PET-OMat-S (machine-learned potential) run on Pt-Al compound Pt2Al3 (P6_3/mmc, hexagonal) finished: energy of formation = -0.9 eV per atom [experiment: Pt2Al3 (P-3m1): formation enthalpy = -475 kJ/mol (quoted from the de Boer and Pretorius compilations)]